DFT results

Ge3S3Se2Te [P3m1] by DFT (LDA) (remark: doubtful: it includes the strain energy of another functional's geometry) => enthalpy of formation -0.16 eV/atom
trigonal F2 O6 P2 Zr1 [P-3m1, trigonal], under biaxial strain of +1% in the (0001) plane by rVV10 (remark: without LO-TO splitting) => highest phonon wavenumber at q = 0 (without LO–TO splitting) 1084 1/cm
tetragonal B1 Ca1 Pt3 [P4mm, tetragonal] by DFT-r2SCAN => enthalpy of formation -0.78 eV/atom
monoclinic Cd1 O6 Pb2 Zn3 [C2, monoclinic] by PBEsol+D3(BJ) => hole conductivity effective mass (directional harmonic mean) 0.884 mₑ
tetragonal Ag2 In1 S4 Sc1 [I-4, tetragonal], shear strain of +3.6% between the [001] and [100] directions by DFT-PBEsol => energy difference ΔE with respect to the unstrained lattice 1.451 meV atom⁻¹, tangential stress 0.554 GPa
tetragonal Cu2 Fe1 Pd1 [P4mm, tetragonal], -2% [100] uniaxial strain by DFT-r2SCAN => N(E) within ~0.2 eV of EF 0.504 states/eV per atom, Fermi-surface average of vF 5.054 10⁵ m/s, spin polarization ratio near the Fermi energy -39.74 %, maximum atom-resolved spin moment 3.169 μB, energy difference ΔE with respect to the unstrained lattice 2.352 meV atom⁻¹, uniaxial stress (+ tensile, − compressive) -3.129 GPa
monoclinic Cl1 Fr1 I2 K2 [Cm, monoclinic] by DFT-PBEsol => Debye temperature (elastic) 118.0 K
A15 Cr3Ge, under biaxial strain of -3% in the (111) plane by SCAN => theoretical band gap 0.00 eV; vs measured: unstrained Cr3Ge (A15, Pm-3n): band gap = 0 eV (a metal, no gap)
tetragonal Al5 Au1 La1 [P4/mmm, tetragonal] by PET-OMAD-S (machine-learned potential) => enthalpy of formation -0.31 eV/atom
orthorhombic potassium metazirconate [Cmmm, orthorhombic] by DFT-HSE06 => atomic volume 16.1 Å³ per atom; vs measured: K2ZrO3 (Pnma): volume = 18.20 Å³/atom (diffraction)
tetragonal digallium pentatelluride [I4/m, tetragonal], +1.5% [100] uniaxial strain by DFT-HSE06 => theoretical minimum direct band gap 1.739 eV, energy difference ΔE with respect to the unstrained lattice 0.768 meV atom⁻¹, uniaxial stress (+ tensile, − compressive) 0.492 GPa; vs measured: Ga2Te5 (I4/m): smallest direct gap = 1.36 eV (film, optical absorption corrected for scattering)
tetragonal Ni1 Si2 V2 [P4/mbm, tetragonal] by DFT-r2SCAN => room-temperature resistivity 101.1 uOhm cm
orthorhombic Ga1 Si3 Sr2 [Pmm2, orthorhombic] by PET-OMAD-S (machine-learned potential) => enthalpy of formation -0.46 eV/atom
orthorhombic Al2 Ba2 Ge1 Si1 Zn4 [Amm2, orthorhombic] by DFT-r2SCAN => enthalpy of formation -0.33 eV/atom
Sc2MoAl2Ga [C2/m] by DFT (LDA) => enthalpy of formation -0.49 eV/atom
tetragonal Nb1 Se4 Zr1 [I-4m2, tetragonal] by DFT (LDA) => theoretical band gap 0.00 eV